{"formula": "ZrTaSi2AsS", "sg": "P4/nmm", "xc": "r2SCAN meta-GGA", "enthalpy of formation [eV/atom]": -0.94}
{"formula": "Cs2KNa4SbTe2", "sg": "#139", "xc": "HSE06+D3", "calculated direct gap E_g^dir [eV]": 2.00, "density [g/cm^3]": 3.91}
{"formula": "scheelite-type CaMoO4", "sg": "I41/a", "measured": "volume = 12.99 Å³/atom (298 K, diffraction)", "xc": "r2SCAN+U", "cell volume per atom [Å³ per atom]": 12.9}
{"formula": "α-lead dioxide", "sg": "#60", "xc": "r2SCAN meta-GGA", "elongation of the crystal's equilibrium form": 1.13, "flatness of the equilibrium crystal habit": 1.12, "percentage of total facet area from the dominant form in the equilibrium morphology [%]": 37, "average surface energy of the equilibrium crystal shape [J m-2]": 0.92, "E_form (5 nm NP) [eV/atom]": -0.861, "Wulff crystal sphericity": 0.93}
{"formula": "RhCdSn", "sg": "#70", "xc": "r2SCAN meta-GGA", "enthalpy of formation [eV/atom]": -0.33}
{"formula": "Cs10AgCu4Nb4SbTe20", "sg": "C2", "xc": "r2SCAN meta-GGA", "bulk modulus K [GPa]": 13}
{"formula": "Rb2HfO2(O2)", "sg": "#15", "case": "no spin", "xc": "r2SCAN meta-GGA", "cell volume per atom [Å³ per atom]": 17.9}
{"formula": "Zn6Ga11Al3Ge6N26", "sg": "#143", "xc": "r2SCAN meta-GGA", "cell volume per atom [Å³ per atom]": 11.3}
{"formula": "Ga2S3 (gallium(III) sulfide)", "sg": "#12", "measured": "Ga2S3 (Cc): formation enthalpy = -122.8 kcal/mol (298 K)", "xc": "r2SCAN meta-GGA", "enthalpy of formation [eV/atom]": -0.70}
{"formula": "Ti4CuO2", "sg": "P63/mmc", "case": "(10-13) surface", "xc": "r2SCAN meta-GGA", "workfunction [eV]": 3.77}
{"formula": "HfZrPd2Au4(101)", "sg": "#13", "xc": "r2SCAN meta-GGA", "surface formation energy [J m-2]": 1.46}
{"formula": "Mn2Fe3Si3", "sg": "#63", "xc": "r2SCAN meta-GGA", "cell volume per atom [Å³ per atom]": 11.9}